C4H8F2O6Pb2S2 (C2/c): calculated and measured properties

Volume. Calculations give 10.92 Å³/atom with r2SCAN+rVV10. Experiment gives 11.09 Å³/atom (150 K, diffraction).